{"compound": "Mg3HgS4", "space_group": "P3m1", "method": "DFT (PBEsol)", "effective mass of electrons [m_e]": 0.19}
{"compound": "Mg2TiGeO6", "space_group": "R3, #146", "method": "DFT (PBEsol)", "effective mass of electrons [m_e]": 1.36}
{"compound": "yttrium tantalate", "space_group": "P2_1, #4", "method": "revPBE", "effective mass of electrons [m_e]": 1.38}
{"compound": "GaAlN2", "space_group": "Pmn21", "system": "-3% biaxial strain in the (100) plane", "method": "DFT (PBEsol)", "effective mass of electrons [m_e]": 0.27}
{"compound": "TaSbO5", "space_group": "I4mm", "system": "at 8 GPa", "method": "r2SCAN meta-GGA", "effective mass of electrons [m_e]": 1.26}
{"compound": "trigonal selenium", "system": "uniaxially strained by -0.75% along [11-20]", "method": "revPBE+D3", "effective mass of electrons [m_e]": 0.12}
{"compound": "defect chalcopyrite cadmium gallium selenide", "system": "+1% biaxial strain parallel to (110)", "method": "DFT (PBEsol)", "effective mass of electrons [m_e]": 0.13, "experimental value": "unstrained CdGa2Se4 (I-4): electron mass 0.14 m_e (single crystal, 13 K, analysis of measured exciton spectra)"}
{"compound": "lithium gallate", "space_group": "P4_12_12, #92", "system": "with the lattice vectors of LiAlO2", "method": "mBJ", "effective mass of electrons [m_e]": 0.52}
{"compound": "Cu2PbO2", "space_group": "C2/c, #15", "system": "+2.25% shear, axes [100] and [010]", "method": "DFT (PBE)", "effective mass of electrons [m_e]": 0.44}
{"compound": "ordered Ge1.5Si1.5N4", "space_group": "Pm, #6", "system": "+1% strain along [001], no Poisson relaxation", "method": "rev-vdW-DF2", "effective mass of electrons [m_e]": 0.37}
{"compound": "CaGe2SiS5", "space_group": "Cm, #8", "method": "DFT (PBE)", "effective mass of electrons [m_e]": 1.51}
{"compound": "α-silicon nitride", "method": "PBE+D3", "effective mass of electrons [m_e]": 0.70, "experimental value": "Si3N4 (amorphous): electron mass 0.5 m_e (film, approximate value)"}
{"compound": "ordered W0.75Mo0.25Se2", "space_group": "Imm2, #44", "method": "r2SCAN meta-GGA", "remark": "doubtful", "effective mass of electrons [m_e]": 0.59}
{"compound": "HgPbSe2", "space_group": "P3m1, #156", "method": "DFT (PBEsol)", "effective mass of electrons [m_e]": 0.12}
{"compound": "ordered Hf0.5Zr0.5GeO4", "space_group": "I-4, #82", "system": "+1.5% biaxial strain parallel to (100)", "method": "DFT (PBEsol)", "remark": "doubtful", "effective mass of electrons [m_e]": 0.79}
{"compound": "Sc2InN3", "space_group": "P-3m1, #164", "method": "TPSS", "effective mass of electrons [m_e]": 0.51}